Simulation summary

GW (G0W0 from PBEsol) predicts that PbMgS₂ (P3m1) (external pressure of 8 GPa) has a theoretical smallest valence-to-conduction band gap at the same k-point of 1.687 eV.

WC predicts that Ca₃Y (Cmmm) (external pressure of 8 GPa) has a N(E) within ~0.2 eV of EF of 1.313 states/eV per atom and a Fermi velocity averaged over the Fermi surface of 1.794 10⁵ m/s.

r2SCAN+rVV10 gives Sn₅Se₆ (R-3m) (biaxially strained by +1% in the (0001) plane) a N(E) within ~0.4 eV of EF of 0.411 states/eV per atom, an energy relative to the unstrained structure of 1.177 meV per atom and an average in-plane stress (σxx + σyy)/2 (tensile > 0) of 0.676 GPa.

r2SCAN+D3(BJ)-ATM gives C₆H₁₂AgN₂O₈ (P-1) (biaxially strained by +1.2% in the (001) plane) a N(E) within ~0.4 eV of EF of 0.097 states/eV per atom.

DFT-PBEsol gives Ti₂V₃Fe (R-3m) a c33 of 272.8 GPa, a c44 of 71.81 GPa, a Hill-averaged Poisson ratio of 0.345, a longitudinal sound velocity vl (polycrystalline) of 6.637 km s⁻¹, an isotropic aggregate VS of 3.228 km s⁻¹ and a Debye temperature from elastic constants of 451.2 K.

DFT (r2SCAN) gives CsLiZnTe2 (I-4m2) a hole eff. mass (directional harmonic avg.) of 0.506 mₑ, a Voigt–Reuss–Hill shear modulus of 14.66 GPa, a Young's modulus (Voigt–Reuss–Hill average) of 36.13 GPa, a c11 of 50.81 GPa and a c12 of 8.04 GPa.

DFT (r2SCAN) predicts that MnGa₂SbO₈ (Cmmm) (external pressure of 20 GPa) has a unit-cell parameter a of 6.155 angstrom, a b-axis length of 6.245 angstrom, a unit-cell edge length c of 5.883 angstrom, a density of 6.523 g/cm^3, a mean nearest-neighbor separation of 1.857 angstrom and a d_min(O–first shell) of 1.796 angstrom.

DFT-PBEsol gives LuNiZn₄ (F-43m) a N(E) within ~0.2 eV of EF of 0.610 states/eV per atom.

DFT (r2SCAN) gives ordered PbSe₀.₈Te₀.₂ (R3m) a hole eff. mass (directional harmonic avg.) of 1.571 mₑ.

DFT (r2SCAN) gives AuRhS2 (P63/mmc) a hole eff. mass (directional harmonic avg.) of 0.860 mₑ, a Voigt–Reuss–Hill shear modulus of 36.00 GPa, a Young's modulus (Voigt–Reuss–Hill average) of 97.90 GPa, a c11 of 151.4 GPa, a c12 of 64.96 GPa and a c13 of 92.11 GPa.

TM predicts that MnCo2Pd9 (P4/mmm) has a magnetic moment per atom of 0.91 μB/atom.

hybrid DFT (HSE06) gives Cu₃FePdNi₃ (P4mm) (remark: doubtful: the cell isn't fully relaxed) an average volume per atom of 12.6 Å3/atom.

DFT (r2SCAN) gives La2Ni4AlSi3 (P-4m2) a density of 6.338 g/cm^3, a mean nearest-neighbor separation of 2.536 angstrom, a unit-cell parameter a of 4.088 angstrom, a unit-cell edge length c of 9.780 angstrom and a mean distance between the aluminum site and the 4 closest atoms of 2.419 angstrom.

In the lab, unstrained Ti2Co (Fd-3m) shows a volume of 12.70 Å³/atom (diffraction). DFT (r2SCAN) predicts that Ti₂Co (I4/mmm) (-1.2% strain applied along the [110] axis) has an average volume per atom of 14.4 Å3/atom.

DFT (r2SCAN) gives Pd4AuCuSn2 (Pmmm) (-1.5% biaxial strain in the (001) plane) (remark: without LO-TO splitting) a highest Γ-point phonon frequency of 204 1/cm.

EAM (force field) predicts that Co₃Pd₂Ni (Imma) (remark: doubtful: it relaxed to a cell whose proportions differ from the given one's by over 8%) has a Voigt–Reuss–Hill shear modulus of 54.46 GPa, a Young's modulus (Voigt–Reuss–Hill average) of 147.8 GPa, a Hill-averaged Poisson ratio of 0.357, a longitudinal sound velocity vl (polycrystalline) of 4.972 km s⁻¹, an isotropic aggregate VS of 2.346 km s⁻¹ and a Debye temperature from elastic constants of 338.3 K.